{"compound": "Mo3ReS8", "space_group": "Imm2, #44", "system": "-1.5% biaxial strain in the (010) plane", "method": "vdW-DF", "volume [Å³/atom]": 19.5}
{"compound": "B2Te5", "space_group": "I4/m", "method": "PW91", "volume [Å³/atom]": 27.4}
{"compound": "LiCo3O6", "space_group": "C2/m", "system": "+1% biaxial strain in the (001) plane", "method": "vdW-DF-C09", "volume [Å³/atom]": 9.7}
{"compound": "tetragonal perovskite PTO", "system": "+2% biaxial strain in the (110) plane", "method": "DFT (PBE)", "volume [Å³/atom]": 14.5, "lab value": "unstrained PbTiO3 (P4mm): volume 12.67 Å³/atom (158 K, diffraction)"}
{"compound": "ordered Sb2Se0.5Te2.5", "space_group": "Cm, #8", "method": "r2SCAN+D3(BJ)", "volume [Å³/atom]": 32.4}
{"compound": "rock-salt silver chloride", "system": "-3% biaxial strain in the (111) plane", "method": "DFT (PBE)", "volume [Å³/atom]": 21.6, "lab value": "unstrained AgCl (Fm-3m): volume 21.33 Å³/atom (diffraction)"}
{"compound": "MgZn2O3", "space_group": "R3, #146", "method": "revTPSS", "volume [Å³/atom]": 12.0}
{"compound": "Sr4ZrTi3O12", "space_group": "Pmmm", "method": "PET-MAD-S 1.6 (machine-learned potential)", "volume [Å³/atom]": 12.5}
{"compound": "ordered PtPdGe0.5Si1.5", "space_group": "Pm, #6", "system": "at 10 GPa", "method": "r2SCAN meta-GGA", "volume [Å³/atom]": 14.5}
{"compound": "HfWO5", "space_group": "Pm, #6", "method": "r2SCAN meta-GGA", "volume [Å³/atom]": 12.9}
{"compound": "ordered In0.5Ga0.5P0.5As0.5", "space_group": "Cm, #8", "system": "-1.5% biaxial strain in the (001) plane", "method": "DFT (PBE)", "volume [Å³/atom]": 24.5}
{"compound": "Hg2PCl", "space_group": "P3m1, #156", "method": "PET-OMat-S (machine-learned potential)", "volume [Å³/atom]": 30.0}
{"compound": "Sn3Si", "space_group": "P3m1", "system": "-3% biaxial strain in the (0001) plane", "method": "SevenNet-0 (machine-learned potential)", "volume [Å³/atom]": 31.0}
{"compound": "Mo3Si5C8", "space_group": "P3m1, #156", "system": "+2% biaxial strain in the (10-10) plane", "method": "PET-OMAD-S (machine-learned potential)", "volume [Å³/atom]": 11.5}
{"compound": "ordered NiGe0.125Si0.875", "space_group": "Pm, #6", "method": "DFT (PBEsol)", "volume [Å³/atom]": 12.0}
{"compound": "Au2CuInSn4", "space_group": "P2/m, #10", "system": "+1.5% uniaxial strain along [100]", "method": "DFT (PBEsol)", "volume [Å³/atom]": 23.1}
{"compound": "ordered Hf0.25Ti0.75Si", "space_group": "Pm, #6", "system": "+0.75% biaxial strain in the (001) plane", "method": "PET-OMAD-S (machine-learned potential)", "volume [Å³/atom]": 15.2}
{"compound": "ordered In0.5Al0.5Sb", "space_group": "P-4m2, #115", "method": "DFT-LDA", "volume [Å³/atom]": 31.1}
{"compound": "PbSi5", "space_group": "P-1, #2", "method": "DFT-LDA", "volume [Å³/atom]": 22.3}
{"compound": "TlPbI3", "space_group": "Pm-3m", "system": "at 2 GPa", "method": "MACE-MPA-0 (machine-learned potential)", "volume [Å³/atom]": 46.0, "lab value": "TlPbI3 (Cmcm) at ambient pressure: volume 40.81 Å³/atom (diffraction)"}
{"compound": "face-centered cubic palladium", "system": "-3% biaxial strain in the (001) plane", "method": "r2SCAN meta-GGA", "volume [Å³/atom]": 14.7, "lab value": "unstrained Pd (Fm-3m): volume 14.71 Å³/atom (diffraction)"}
{"compound": "IrAl", "space_group": "P3m1", "system": "-2% biaxial strain in the (0001) plane", "method": "MACE-MPA-0 (machine-learned potential)", "volume [Å³/atom]": 14.1}
{"compound": "rhombohedral molybdenum disulphide", "method": "PBE+D3(BJ)", "volume [Å³/atom]": 17.2, "lab value": "volume 17.68 Å³/atom (diffraction)"}
{"compound": "calcium bromide chloride", "space_group": "P2/m, #10", "method": "PBE+D3(BJ)", "volume [Å³/atom]": 29.7}